Simulation summary

Compound & Space group & System & Functional & Remark & Result & expt. \\
\hline
In₂AlN₃ & P3m1 & - & M06-HF & - & calculated smallest valence-to-conduction band gap at the same k-point 7.542 eV & - \\
CaWO4 & I41/a & +1.5% biaxial strain in the (001) plane & DFT-HSE06 & - & calculated smallest valence-to-conduction band gap at the same k-point 5.721 eV & - \\
BaIn₂TeSe₃ & C2 & -1% (100) biaxial strain & HISS+SOC & - & calculated smallest valence-to-conduction band gap at the same k-point 2.828 eV & - \\
TiPt₂S₃Se₃ & Cm & lattice fixed to that of HfPt₂S₃Se₃ & DFT (LDA) & - & calculated smallest valence-to-conduction band gap at the same k-point 0.582 eV & - \\
CsLiZnTe₂ & I-4m2 & - & DSH & - & calculated smallest valence-to-conduction band gap at the same k-point 3.080 eV & - \\
Be4CdTe5 & I-4m2 & -0.8% uniaxial strain along [001] & DFT-r2SCAN & - & calculated smallest valence-to-conduction band gap at the same k-point 2.140 eV & - \\
InAl₂As₃ & Imm2 & -1.2% (001) biaxial strain & DFT-r2SCAN & - & calculated smallest valence-to-conduction band gap at the same k-point 1.666 eV & - \\
chalcopyrite MgSiP2 & I-42d & - & DD-r2SCANH & - & calculated smallest valence-to-conduction band gap at the same k-point 2.234 eV & band gap = 2.34 eV (chalcopyrite, UV-vis-NIR transmittance) \\
SrH2PbO2BrCl & Cm & +2% uniaxial strain along [100] & MS0 & - & calculated smallest valence-to-conduction band gap at the same k-point 3.646 eV & - \\
cadmium(II) selenide & R3m & [1-100] axis strained uniaxially by -3% & DFT-HSE06 & - & calculated smallest valence-to-conduction band gap at the same k-point 1.441 eV; strain energy 3.688 meV per atom; uniaxial normal stress (compression negative) -1.317 GPa & unstrained CdSe (P63mc): band gap = 1.7 eV (300 K) \\
cinnabar-type cadmium(II) telluride & - & [1-100] axis strained uniaxially by -0.5% & DFT-HSE06 & - & calculated smallest valence-to-conduction band gap at the same k-point 0.979 eV; strain energy 0.110 meV per atom; uniaxial normal stress (compression negative) -0.220 GPa & unstrained CdTe (F-43m): band gap = 1.4 eV (298 K, direct) \\
BaZnBiH & P3m1 & - & DFT-HSE06 & - & calculated smallest valence-to-conduction band gap at the same k-point 0.953 eV & - \\
BaCaBiTaO₆ & Cm & - & DFT-HSE06 & - & calculated smallest valence-to-conduction band gap at the same k-point 4.055 eV & - \\
NaAgF2 & R-3m & - & DFT-HSE06 & - & calculated smallest valence-to-conduction band gap at the same k-point 5.059 eV & - \\
Cu2InGaSe4 & I-42m & - & r2SCAN+SOC & doubtful: the gap is so narrow that the bands may be crossed or inverted & calculated smallest valence-to-conduction band gap at the same k-point 0.081 eV & - \\
Cd₂Zn₂SSe₃ & P3m1 & - & TASK & - & calculated smallest valence-to-conduction band gap at the same k-point 2.373 eV & - \\